1. Bi3 Sb1 (space group #62): r2SCAN+D4 E_f 0.0 eV per atom
2. Br4 Cl2 Li2 Zr1 (space group #70): r²SCAN crystallographic density Dx 3.42 g/cm^3, cohesion energy 3.69 eV per atom
3. NbOCl3 (space group P-421m): r2SCAN+rVV10 E_f -2.0 eV per atom; vs experimental value: NbOCl3 (P42/mnm): formation enthalpy -879.5 kJ/mol, or -1.823 eV/atom (298 K)
4. K2UO4 (space group I4/mmm): HSE bulk modulus calculated with the HSE06 hybrid functional 63 GPa, modulus of rigidity from HSE06 31 GPa, Young's modulus E from the HSE06 hybrid functional 80 GPa
5. Ba2Zn(BO3)2 (space group R-3m): r²SCAN E_f -2.7 eV per atom
6. As1 Ce1 Hg1 N1 (space group #129): r²SCAN magnetic moment 0.0 μB/atom
7. UO2 (space group Pnma): r2SCAN+U site magnetic moment (max.) 1.68 μ_B, μ0M 0.00 T, ferromagnetic stabilization energy relative to the lowest competing magnetic order -5 meV per magnetic atom; vs experimental value: UO2 (fluorite, Fm-3m): ordered moment 1.74 μB (for U, 5 K)
8. Ba1 Cl6 Zr1 (space group #148): GGA-PBE magnetic moment 0.0 μB/atom